Simulation summary

- Ni3V2O8 [Cmce]: r²SCANh formation energy -2.1 eV per atom
- monoclinic CrS: MS2 formation energy -0.7 eV per atom [measured: formation enthalpy = -155.6 kJ/mol (monoclinic, 298 K)]
- Al₅Co₂ [P6₃/mmc, #194]: OFR2 formation energy -0.5 eV per atom [measured: formation enthalpy = -294 kJ/mol (ε)]
- Na₂O₃S [P3̄, #147]: RPBE formation energy -1.5 eV per atom [measured: formation enthalpy = -1090 kJ/mol (trigonal, 298 K)]
- orthorhombic Ag₈S₆Si: revTPSS (remark: it relaxed far from the starting structure) formation energy -0.1 eV per atom
- I₂Mo [Cmce, #64]: rVV10 formation energy -0.3 eV per atom [measured: formation enthalpy = -105 kJ/mol]
- KSb [P2₁/c, #14]: PBE+D3 formation energy -0.4 eV per atom [measured: formation enthalpy = -0.4271 eV/atom (298.15 K, National Bureau of Standards selected value)]
- I₄STl₆ [P4/mnc, #128]: r²SCAN+D3 formation energy -0.7 eV per atom [measured: formation enthalpy = -595.1 kJ/mol (298 K, EMF)]
- CNb₂Sn MAX phase [P6₃/mmc, #194]: vdW-DF3-opt2 formation energy -0.5 eV per atom
- PbB4O7 [Pmn21]: PBE0 formation energy -2.3 eV per atom [measured: formation enthalpy = -2858 kJ/mol (298 K)]
- K3B6O10Br [R3m]: BLYP formation energy -2.5 eV per atom
- half-Heusler CoSbZr: BEEF-vdW formation energy -0.7 eV per atom
- PtCu3 [Pm-3m]: r²SCAN+rVV10, corrected for spin-orbit coupling formation energy -0.1 eV per atom [measured: formation enthalpy = -43.2 kJ/mol]
- CSnTi₂ MAX phase [P6₃/mmc, #194]: BLYP formation energy -0.6 eV per atom
- LaOs2 [P63/mmc]: MACE-MPA-0 (a learned potential that was trained on PBE), at its own relaxed structure and not DFT's formation energy -0.1 eV per atom
- orthorhombic perovskite LaO₃Sc: r²SCANh formation energy -3.9 eV per atom